Simulation summary

monoclinic TaNi3 was studied in revPBE+D3, where its a equals 4.482 Å, its b-axis length equals 5.053 Å, its c-axis length equals 8.524 Å and its crystallographic angle β equals 100.86 °. As measured, TaNi3 (P21/m) has a = 4.532, b = 5.125, c = 8.632 Å (quoted cell, on the paper's own axes). Within MS2, Co2B (I4/mcm) is found to have an a of 4.886 Å and a c-axis length of 4.320 Å. In experiments on it, a = 5.006 Å (295 K, powder XRD). D024 HfPd3 (P63/mmc) was studied in optB88-vdW, where its a equals 5.653 Å and its c-axis length equals 9.282 Å. When it is measured, a = 5.606, c = 9.211 Å (TiNi3 type). Within SCAN, alpha-MoO3 is found to have an a of 14.432 Å, a b-axis length of 3.672 Å and a c-axis length of 3.917 Å. As measured, it has a = 3.958, b = 13.864, c = 3.698 Å (orthorhombic layered alpha, powder XRD, on the paper's own axes). Within r²SCAN+rVV10, SrO2 (I4/mmm) is found to have an a of 3.524 Å and a c-axis length of 6.626 Å. When it is measured, a = 3.54, c = 6.55 Å (C11, CaC2 type). Within vdW-DF2, cubic Hf3N4 (I-43d) is found to have an a of 6.903 Å. As measured, it has a = 6.701 Å (powder X-ray diffraction). matlockite-type SrClF (P4/nmm) was studied in HSEsol, where its a equals 4.079 Å and its c-axis length equals 6.903 Å. Experiment gives SrClF (P4/nmm) a = 4.126, c = 6.958 Å (diffraction). Within HSE06+D3, HgIn2Se4 (I-4) is found to have an a of 5.801 Å and a c-axis length of 11.429 Å. Measurements on it find a = 5.764, c = 11.8 Å. MoI2 (Cmce) was studied in optB86b-vdW, where its a equals 15.766 Å, its b-axis length equals 12.598 Å and its c-axis length equals 12.589 Å. When it is measured, a = 15.803, b = 12.562, c = 12.562 Å (diffraction, on the paper's own axes). Ca2CuO3 (Immm) was studied in vdW-DF3-opt2, where its a equals 3.234 Å, its b-axis length equals 3.795 Å and its c-axis length equals 12.089 Å. Measurements on it find a = 3.259, b = 3.779, c = 12.239 Å (diffraction, on the paper's own axes). Tl2CdSnSe4 (I-42m) was studied in optB88-vdW, where its a equals 8.135 Å and its c-axis length equals 6.972 Å. When it is measured, a = 8.049, c = 6.857 Å (polycrystal, powder X-ray diffraction). rock-salt EuS (Fm-3m) was studied in PBE+D3, where its a equals 5.763 Å. Experimentally, it has a = 5.968 Å (rocksalt, 298.15 K).